Simulation summary

Formula & Symmetry & Functional & Volume [Å³ per atom] & observed \\
\hline
rutile HfO$_{2}$ & - & PBE0 & 12.6 & HfO2 (P21/c): volume = 11.53 Å³/atom (diffraction) \\
tetragonal In$_{5}$SbTe$_{4}$ & #139 & r2SCAN+rVV10 & 29.2 & - \\